First-principles data

According to DFT (PBEsol), monoclinic Ba4Cl3F5 in #6 has an electron band mass of 0.76 m₀.

At the r2SCAN+SOC level, Pd substituting for Ir in LaIrSi3 in I4mm (1 in 5) shows an average DOS within approximately ±0.4 eV of the Fermi level of 0.299 states/eV per atom.

According to PBE+D3(BJ), PtS2 in P-3m1 has an E_f of -0.48 eV atom⁻¹. Experimentally, it has a formation enthalpy of -108.8 kJ/mol.

According to DFT-LDA, a two-dimensional crystal of rhombohedral BiSbSe3 in #160 (2 layers) has an ionization energy of 5.45 eV.

According to DFT (PBE), a neutral aluminum interstitial in monoclinic Al5BP6 in #8 (36-atom cell) has a largest atomic shift in the host crystal of 1.919 Å.

According to RPBE, a (111) thin film of cobalt (about 8 Å thick, with Pd for the outermost Co) has an average DOS within approximately ±0.2 eV of the Fermi level of 0.853 states/eV per atom, a DOS spin polarization near EF of -54.17 % and a maximum local spin moment of 1.746 μ_B.

At the r2SCAN meta-GGA level, orthorhombic aluminium tantalate in #60 shows a calculated energy band gap of 3.91 eV.

According to DFT (PBEsol), neutral antisite aluminum on the indium sublattice in cubic AlIn3N4 in #215 (32-atom cell, from the pure elements) has a defect formation energy of -2.60 eV.

At the rVV10 level, a sheet of Ge4NF4Cl in Cm (1 layer) (remark: doubtful) shows an electron band mass of 2.06 m₀.

At the DFT (PBEsol) level, orthorhombic In4GaAs5 in #44 shows an E_f of -0.22 eV atom⁻¹.

At the AM05 level, a phosphorus dopant on a carbon site (site 1 of 3) in rhombohedral TiTa3C3 in #160 (16.7% P) shows an average DOS within approximately ±0.4 eV of the Fermi level of 0.396 states/eV per atom.

According to DFT-LDA, a two-dimensional crystal of monoclinic Bi3SbTe6 in #8 (2 layers) has an ionization energy of 4.94 eV.

At the PBE+D3 level, a cubic aluminum nitride(110) slab in #216 (7.7 Å film) shows a conduction band minimum below the vacuum level of 3.16 eV. When AlN (phase not stated) is measured, the electron affinity is 1.9 eV (clean surface, approximate).

At the PBE+D3(BJ) level, HfTiSSe3 in Pm shows an a-axis lattice constant of 8.552 Å, a b-axis length of 3.574 Å, a lattice constant c of 8.558 Å, a density of 6.295 g/cm^3, a ⟨dNN⟩ of 2.527 Å and a β angle of the conventional unit cell of 92.67 degrees.

According to PET-OMat-S (machine-learned potential), CoNi3GeSi3 in Pm (remark: doubtful: the cell and its end members may not have kept one structure) has an enthalpy of mixing ΔH_mix from the Pm end members Ni4GeSi3 and Co4GeSi3 of -12.02 meV/atom.

According to rev-vdW-DF2, Nb2Mo2SSe7 in P3m1 has an a-axis lattice constant of 3.361 Å and a lattice constant c of 25.63 Å.

According to DFT (PBEsol), a rhombohedral Ti2CN(11-20) slab in #166 (7.5 Å film) has a surface energy γ of 3.44 J m⁻².

At the DFT (PBE) level, rhombohedral barium carbonate in #160 shows a cell volume per atom of 15.9 Å³ per atom. Measurements on BaCO3 (Pnma) find a volume of 15.19 Å³/atom (diffraction).

At the SCAN level, a monoclinic GST-225(010) slab in #8 (12.0 Å film) (remark: doubtful: it includes the strain energy of another functional's geometry) shows a surface energy γ of 0.19 J m⁻².

According to DFT (PBEsol), a (001) film of CaMoO4 (about 8 Å thick, with S for the outermost O) has a ⟨dNN⟩ of 1.966 Å, a height difference Δz between the highest and lowest atoms of 8.804 Å and a minimum distance d_min from a substitution site to any atom in the rest of the slab of 2.167 Å.

At the PW91 level, trigonal Ge4Si3C in #156 (remark: doubtful) shows an average DOS within approximately ±0.2 eV of the Fermi level of 0.062 states/eV per atom.

According to HSE06@PBE, rhombohedral zinc germanium nitride in #166 has a calculated energy band gap of 1.85 eV. Experiment gives ZnGeN2 (Pna21) a band gap of 3.3 eV (approximate value).

According to DFT (PBE), a bismuth dopant on a silicon site (site 2 of 5) in rhombohedral Si5CGe4 in #160 (1 in 15) has an average DOS within approximately ±0.4 eV of the Fermi level of 0.128 states/eV per atom.

At the PBE0@PBE level, monoclinic AlInN2 in #8 shows a calculated widest DOS gap near the Fermi level EF of 2.929 eV and a calculated HOMO-LUMO energy gap ΔEHL of 2.929 eV. When Al0.5In0.5N (alloy, wurtzite, P63mc) is measured, the optical gap is 2.56 eV (film, sputtered on sapphire, degenerate n-type 10^20-10^21 cm-3, Burstein-Moss shifted).

At the PBEsol0 level, a neutral Si-on-Os antisite (13-fold site) in OsSi in R3 (under +1% of biaxial strain in the (111) plane, 32-atom cell) (remark: doubtful) shows a net spin magnetisation per cell of 0.246 μ_B and a maximum local spin moment of 0.023 μ_B.

According to PET-OMat-S (machine-learned potential), a tetragonal BaSrTiSnO6(100) slab in #82 (8.5 Å film) has a surface energy γ of 0.90 J m⁻².

According to DFT (PBEsol), a (101) thin film of BaMn2P2 (about 11 Å thick, with As for the outermost P) has a ⟨dNN⟩ of 2.444 Å, a height difference Δz between the highest and lowest atoms of 9.988 Å and a minimum distance d_min from a substitution site to any atom in the rest of the slab of 2.311 Å.

According to PW91, a monoclinic IrPd3(010) slab in #11 (7.7 Å film) (remark: doubtful: it includes the strain energy of another functional's geometry) has a surface energy γ of 1.75 J m⁻².

According to DFT (PBEsol), cubic tin(IV) sulfide in #227 has an a-axis lattice constant of 10.35 Å.

According to r2SCAN meta-GGA, a neutral Ge vacancy (site 3 of 5) in SiGe5N8 in Pm (28-atom cell, from the pure elements) (remark: doubtful: it includes the strain energy of another functional's geometry) has a defect formation energy of 9.29 eV.

According to DFT (PBEsol), a cadmium dopant on a gallium site (site 1 of 2) in trigonal InGa2Al3N6 in #156 (1 in 6) has an a-axis lattice constant of 3.213 Å, a lattice constant c of 15.81 Å, a mean dopant–neighbour distance over the 4 closest atoms of 2.190 Å and a relative variation of the volume per atom of 1.958 %.

At the PBE+D3(BJ) level, a selenium dopant on an arsenic site in tetragonal MgCuAs in #129 (1 in 8) (remark: doubtful: it includes the strain energy of another functional's geometry) shows a substitution energy E_sub of 0.16 eV.